Calculated properties

r2SCAN+rVV10 gives MgV8O20 (Pm) a volume of 12.2 Å³/atom.
r2SCAN meta-GGA gives Ga3C (C2) a volume of 16.7 Å³/atom.
r2SCAN meta-GGA predicts that ZrTi2Nb (P-3m1) has a volume of 19.1 Å³/atom.
r2SCAN+rVV10 predicts that Sc2Si2N4Se (P21/c) has a volume of 14.1 Å³/atom.
r2SCAN meta-GGA predicts that TiTa2Mn (F-43m) has a volume of 16.5 Å³/atom.
r2SCAN+rVV10 gives MgZnPt2S4 (P-4m2) a volume of 19.7 Å³/atom.
r2SCAN meta-GGA gives Li4CoFeS4 (Pm) a volume of 17.4 Å³/atom.
r2SCAN meta-GGA predicts that RbSrBr3 (Cmcm) has a volume of 37.3 Å³/atom.
r2SCAN+U predicts that Cu3VO5 (C2/m) has a volume of 12.4 Å³/atom.
r2SCAN+rVV10 predicts that InGaSe (P-3m1) has a volume of 25.2 Å³/atom.
r2SCAN meta-GGA gives aluminium diboride (P6/mmm) (without spin polarization) a volume of 8.5 Å³/atom.
r2SCAN+rVV10 predicts that BaBe2(BO3)F3 (P6322) has a volume of 11.7 Å³/atom. Experiment gives BaBe2(BO3)F3 (P63) a volume of 11.75 Å³/atom (153 K, diffraction).
r2SCAN+rVV10 gives In2Ge2S3 (P3m1) a volume of 23.6 Å³/atom.
r2SCAN meta-GGA predicts that TlMnO3 (Pnma) has a volume of 11.3 Å³/atom.
r2SCAN meta-GGA gives Cu2IrO5 (P-3m1) a volume of 10.9 Å³/atom.
r2SCAN meta-GGA predicts that Cu4ZnO3 (P63/mmc) has a volume of 10.1 Å³/atom.
r2SCAN meta-GGA gives La8Fe4Ti4SiAs3N12 (P4mm) a volume of 16.0 Å³/atom.
r2SCAN+U gives TaWO5 (P21/m) a volume of 13.7 Å³/atom.
r2SCAN+rVV10 predicts that 1T-vanadium(IV) sulfide (P-3m1) has a volume of 17.6 Å³/atom.
r2SCAN+rVV10 gives Sn3O5Te (P21) a volume of 16.1 Å³/atom.
r2SCAN+rVV10 predicts that Pb2Sb (P-3m1) (no spin) has a volume of 31.9 Å³/atom.
r2SCAN meta-GGA predicts that InGa3N4 (Pmc21) has a volume of 12.3 Å³/atom.
r2SCAN+rVV10 gives In2Ge2Te5 (P-3m1) a volume of 32.5 Å³/atom.
r2SCAN+U predicts that Sr6Ti9ReO26 (P-3m1) has a volume of 11.7 Å³/atom.
r2SCAN meta-GGA gives Y2Zr4O11 (Cm) a volume of 12.2 Å³/atom.
r2SCAN+rVV10 predicts that Y4CN2 (R-3m) has a volume of 18.1 Å³/atom.
r2SCAN meta-GGA predicts that CuScAlO4 (P2/c) has a volume of 10.7 Å³/atom.
r2SCAN meta-GGA predicts that Eu3Dy2Si3 (P4/mmm) has a volume of 29.3 Å³/atom.
r2SCAN meta-GGA predicts that MgPtMoO6 (P21/m) has a volume of 12.2 Å³/atom.
r2SCAN+rVV10 gives PtSi2P4 (P21/c) a volume of 17.3 Å³/atom.
r2SCAN+rVV10 predicts that Ta3Bi5 (P4/mmm) has a volume of 26.7 Å³/atom.
r2SCAN+U predicts that VSi2B2O8 (P-3) has a volume of 9.8 Å³/atom.